First-principles data

Formula; Symmetry; Case; Theory; Remark; Result; observed
body-centered cubic Nb; -; -; r2SCAN; -; "dimensionless electron–phonon coupling λel-ph 1.580; mean free path of electrons at room temperature 2.385 nm"; electron–phonon coupling constant = 0.98 (tunnelling)
Ta2Si; I4/mcm; (110) in-plane biaxial strain of +3%; r2SCAN; -; "dimensionless electron–phonon coupling λel-ph 0.536; mean free path of electrons at room temperature 3.954 nm"; -
B20 PtAl; P2_13; pressurized to 3 GPa; PBEsol; -; "dimensionless electron–phonon coupling λel-ph 0.155; mean free path of electrons at room temperature 18.77 nm"; -
ScH2; Fm-3m; constrained to the TiH2 lattice; r2SCAN; -; "dimensionless electron–phonon coupling λel-ph 0.268; mean free path of electrons at room temperature 15.13 nm"; -
NaCl-type YAs; -; -; r2SCAN; doubtful; "dimensionless electron–phonon coupling λel-ph 0.088; mean free path of electrons at room temperature 32.28 nm"; -
rock-salt TiN; Fm-3m; -; r2SCAN; -; "dimensionless electron–phonon coupling λel-ph 0.761; mean free path of electrons at room temperature 3.698 nm"; -
3R-CaSi2; -; uniaxially strained by +2.4% along [1-100]; r2SCAN; doubtful; "dimensionless electron–phonon coupling λel-ph 0.148; mean free path of electrons at room temperature 16.67 nm"; -
rock-salt ZrC; Fm-3m; uniaxially strained by +1.5% along [110]; PBEsol; -; "dimensionless electron–phonon coupling λel-ph 0.174; mean free path of electrons at room temperature 21.31 nm"; -
B2 YRh; -; -; r2SCAN; -; "dimensionless electron–phonon coupling λel-ph 0.104; mean free path of electrons at room temperature 25.29 nm"; -
B2 RuGa; Pm-3m; pressurized to 3 GPa; PBEsol; -; "dimensionless electron–phonon coupling λel-ph 0.535; mean free path of electrons at room temperature 5.934 nm"; -
rock-salt ScSb; Fm-3m; -; PBEsol; -; "dimensionless electron–phonon coupling λel-ph 0.116; mean free path of electrons at room temperature 25.60 nm"; -
face-centered cubic Pt; -; uniaxially strained by -0.8% along [110]; PBEsol; -; "dimensionless electron–phonon coupling λel-ph 0.546; mean free path of electrons at room temperature 5.897 nm"; unstrained Pt (Fm-3m): electron–phonon coupling constant = 0.6 (empirical, from tunnelling, Tc and specific heat)
bcc K; -; uniaxially strained by -2% along [110]; PBEsol; -; "dimensionless electron–phonon coupling λel-ph 0.129; mean free path of electrons at room temperature 36.48 nm"; unstrained K (Im-3m): electron–phonon coupling constant = 0.11 (point-contact (transport-like) lambda, free-electron model, point-contact spectroscopy)
fluorite-type PtGa2; Fm-3m; pressurized to 2 GPa; PBEsol; -; "dimensionless electron–phonon coupling λel-ph 0.662; mean free path of electrons at room temperature 7.822 nm"; -
face-centered cubic Ti; -; pressurized to 8 GPa; r2SCAN; -; "dimensionless electron–phonon coupling λel-ph 1.133; mean free path of electrons at room temperature 1.777 nm"; Ti (hcp, P63/mmc) at ambient pressure: electron–phonon coupling constant = 0.38
rock-salt TaC; Fm-3m; -; r2SCAN; -; "dimensionless electron–phonon coupling λel-ph 0.995; mean free path of electrons at room temperature 3.559 nm"; electron–phonon coupling constant = 0.62
NiB; Cmcm; at 12 GPa; PBEsol; -; "dimensionless electron–phonon coupling λel-ph 0.213; mean free path of electrons at room temperature 13.03 nm"; -
B2 HfRu; -; -; r2SCAN; -; "dimensionless electron–phonon coupling λel-ph 0.103; mean free path of electrons at room temperature 52.19 nm"; -
Mo; Im-3m; at 7.5 GPa; r2SCAN; -; "dimensionless electron–phonon coupling λel-ph 0.410; mean free path of electrons at room temperature 13.98 nm"; Mo (Im-3m) at ambient pressure: electron–phonon coupling constant = 0.41 (by McMillan's formula, inverted McMillan formula from Tc and the Debye temperature)
body-centered tetragonal In; -; uniaxially strained by +1.2% along [100]; PBEsol; -; "dimensionless electron–phonon coupling λel-ph 0.935; mean free path of electrons at room temperature 9.370 nm"; unstrained In (I4/mmm): electron–phonon coupling constant = 0.8
IrCuAl2; P4/mmm; -; PBEsol; doubtful; dimensionless electron–phonon coupling λel-ph 0.618; -
Ag; Fm-3m; at 10 GPa; PBEsol; -; "dimensionless electron–phonon coupling λel-ph 0.100; mean free path of electrons at room temperature 63.51 nm"; Ag (Fm-3m) at ambient pressure: electron–phonon coupling constant = 0.11 (tunnelling)
RuO2; P4_2/mnm; uniaxially strained by -0.5% along [110]; PBEsol; -; "dimensionless electron–phonon coupling λel-ph 0.865; mean free path of electrons at room temperature 4.396 nm"; -
B1 ScS; -; -; r2SCAN; doubtful; dimensionless electron–phonon coupling λel-ph 0.919; electron–phonon coupling constant = 0.61 (rocksalt, ceramic, by McMillan's formula, specific heat with McMillan formula)
AuCu3-type YIn3; -; pressurized to 8 GPa; PBEsol; doubtful; dimensionless electron–phonon coupling λel-ph 0.378; -
blue gold (AuIn2); -; -; r2SCAN; -; "dimensionless electron–phonon coupling λel-ph 0.410; mean free path of electrons at room temperature 15.03 nm"; -
rock-salt ScSe; Fm-3m; -; r2SCAN; doubtful; "dimensionless electron–phonon coupling λel-ph 2.253; mean free path of electrons at room temperature 1.435 nm"; -
rock-salt HfN; Fm-3m; pressurized to 4.5 GPa; PBEsol; doubtful; dimensionless electron–phonon coupling λel-ph 0.698; -
CuAl2; Fm-3m; constrained to the AuAl2 lattice; PBEsol; -; "dimensionless electron–phonon coupling λel-ph 0.362; mean free path of electrons at room temperature 16.66 nm"; -
full-Heusler TiRu2Al; -; -; PBEsol; -; "dimensionless electron–phonon coupling λel-ph 0.488; mean free path of electrons at room temperature 4.132 nm"; -
rock-salt TiC; -; -; PBEsol; -; "dimensionless electron–phonon coupling λel-ph 0.195; mean free path of electrons at room temperature 22.17 nm"; -
fluorite-type LaH2; -; pressurized to 10 GPa; r2SCAN; -; "dimensionless electron–phonon coupling λel-ph 0.243; mean free path of electrons at room temperature 9.586 nm"; -